Computed values

According to DFT-PBEsol, orthorhombic Co2MoVSi2 [Pmn2_1, No. 31] (+1.5% biaxial strain in the (001) plane) (remark: doubtful) has a total energy per atom referenced to zero strain of 7.135 meV per atom.

According to PBE0, monoclinic Ge8S3Se2Te3 [C2/m, No. 12] (at 6 GPa) has a calculated band gap of 0.2 eV.

As measured, HfSiO4 (I41/amd) has a volume of 10.73 Å³/atom (diffraction). At the DFT-PBE level, cubic HfSiO4 [F-43m, No. 216] shows a cell volume per atom of 23 A^3/atom.

At the DFT-PBEsol level, cubic SnZrPb2O6 [Fm-3m, No. 225] shows a cell volume per atom of 14 A^3/atom.

At the PET-OMat-S+D3(BJ) (machine-learned potential) level, gamma-In2S3 (+2% biaxial strain in the (0001) plane) shows a total energy per atom referenced to zero strain of 7.430 meV per atom and an avg. in-plane stress (+ = tension) of 2.579 GPa.

At the PET-OMAD-S (machine-learned potential) level, orthorhombic Al2InAs3 [Imm2, No. 44] shows a cell volume per atom of 25 A^3/atom.

According to DFT-PBEsol, a 2D sheet of ZrS2 (on the lattice of SnS2) has an ionization potential (IP) of 6.4 eV.

At the DFT-PBEsol level, rhombohedral LuKS2 [R-3m, No. 166] (-3% biaxial strain in the (10-10) plane) shows a static ε_r of 12.

In experiments on unstrained OsHf (Pm-3m), the volume is 16.99 Å³/atom (diffraction). At the MACE-MPA-0 (machine-learned potential) level, B2 OsHf (-2% biaxial strain in the (111) plane) shows a cell volume per atom of 17 A^3/atom.

In the lab, unstrained SnO2 (P42/mnm) shows a volume of 11.92 Å³/atom (diffraction). According to rigid-ion Morse (force field), tetragonal rutile SnO2 (+2% uniaxial strain along [100]) has a cell volume per atom of 12 A^3/atom.

According to DFT (r2SCAN), trigonal WTiC [P3m1, No. 156] (at 2.5 GPa) has a cell volume per atom of 12 A^3/atom.

According to DFT-PBEsol, hexagonal AlScCu2O4 [P-6m2, No. 187] (-1.5% biaxial strain in the (11-20) plane) has a lattice parameter a of 3.004 Å, a lattice parameter c of 22.39 Å, a crystallographic density D_x of 4.926 g/cc, a nearest-neighbor distance averaged over all atoms of 1.856 Å, a shortest bond length from Sc to its first coordination sphere of 2.044 Å and a longest Sc–X distance (X = first-shell neighbor) of 2.055 Å.

According to MACE-MPA-0 (machine-learned potential), trigonal SnSi11 [P3m1, No. 156] has a bulk elastic modulus of 80 GPa.

At the PET-OMat-S+D3(BJ) (machine-learned potential) level, ε-InSe shows a cell volume per atom of 29 A^3/atom.

At the DFT-PBEsol level, hexagonal AlRu [P-6m2, No. 187] (on the lattice of RuIr) shows an electronic DOS in a window of about ±0.2 eV centered on the Fermi energy of 0.810 states/eV per atom.

At the DFT-PBEsol level, trigonal ScGa2InN4 [P3m1, No. 156] shows a cell volume per atom of 13 A^3/atom.

At the DFT-PBE level, rhombohedral AlGaP2 [R3m, No. 160] (remark: without LO-TO splitting) shows an ω_max(Γ) of 426 cm⁻¹.

At the DFT (r2SCAN) level, monoclinic VLuCa2O6 [P2_1/c, No. 14] shows a total magnetic moment per atom of 0.0 μB/atom.

According to DFT-PBEsol, C14 ZrMn2 [P63/mmc] (-0.75% uniaxial strain along [11-20]) has a mean lateral strain ε_lat of 0.313 %.

According to DFT-PBEsol, rhombohedral PbAlRh4Zr2 [R-3m, No. 166] has a cell volume per atom of 16 A^3/atom.

At the DFT-PBE level, β-Ti (remark: doubtful: the cell is unstable against strain in DFT) shows a stiffness matrix element C11 of 91.89 GPa, a stiffness matrix element C12 of 113.5 GPa and a stiffness matrix element C44 of 40.58 GPa.

At the DFT-PBE level, triclinic Al2GaInN4 [P1, No. 1] shows an energy relative to the ordered I-4 structure of 5.819 meV per atom.

According to DFT-PBEsol, LiSbS2 [R-3m] has a crystallographic density D_x of 4.053 g/cc, a nearest-neighbor distance averaged over all atoms of 2.686 Å, a lattice parameter a of 3.845 Å, a lattice parameter c of 18.50 Å and a Li-site bond length averaged over the 6 nearest neighbours of 2.669 Å.

According to DFT-PBE, PbTiO2S [Pmm2] (at 3 GPa) has a cell volume per atom of 16 A^3/atom.